Computed values

According to PBEsol, AgRbF3 (#221) (ε_[111] = +0.5%, uniaxial) has a calculated band gap of 0.00 eV. At the LDA level, ZrSeTe (#186) (in the unit cell of MoSeTe) shows a density of states within about 0.2 eV of the Fermi level of 0.890 states/eV per atom. At the PET-MAD-S 1.6 (machine-learned potential) level, pre-perovskite TiPbO3 (#87) (ε_[001] = -1%, uniaxial) shows a volume of 14.6 Å³ per atom. In the lab, unstrained TiPbO3 (I4/m) shows a volume of 14.65 Å³/atom (293 K, diffraction). According to HSE06, hexagonal BiNa3 (#194) has a calculated smallest direct gap of 0.166 eV. Experiment gives BiNa3 (bilayer (two triple layers), (001) oriented, P63/mmc) a band gap of 0.41 eV (few layers, film, 2 layers, 5 K, scanning tunnelling spectroscopy).